Simulation summary

DFT-PBEsol gives AlWMo2 (P4/mmm) (remark: without LO-TO splitting) a highest optical phonon frequency at Γ of 337 cm⁻¹.
MACE-MPA-0 (machine-learned potential) predicts that GaCo3Mn2 (P-3m1) (remark: without LO-TO splitting) has a highest optical phonon frequency at Γ of 250 cm⁻¹.
r2SCAN+D3(BJ) predicts that C22H4F8O2 (P-1) (remark: without LO-TO splitting) has a highest optical phonon frequency at Γ of 3226 cm⁻¹.
GAM gives NiPt2Nb (I4/mmm) (remark: without LO-TO splitting) a highest optical phonon frequency at Γ of 215 cm⁻¹.
MACE-MPA-0 (machine-learned potential) predicts that CoPtGeSi (P4mm) (remark: without LO-TO splitting) has a highest optical phonon frequency at Γ of 344 cm⁻¹.
PBEsol+D3 gives InSeBr (P63mc) (remark: without LO-TO splitting) a highest optical phonon frequency at Γ of 224 cm⁻¹.
rVV10 predicts that CS2 (Cmce) (remark: without LO-TO splitting) has a highest optical phonon frequency at Γ of 1512 cm⁻¹. Measurements on it find a highest zone-centre phonon of 1530 cm⁻¹ (ATR infrared).
MACE-MPA-0 (machine-learned potential) predicts that MgSi2O5 (Cmcm) (remark: without LO-TO splitting) has a highest optical phonon frequency at Γ of 885 cm⁻¹.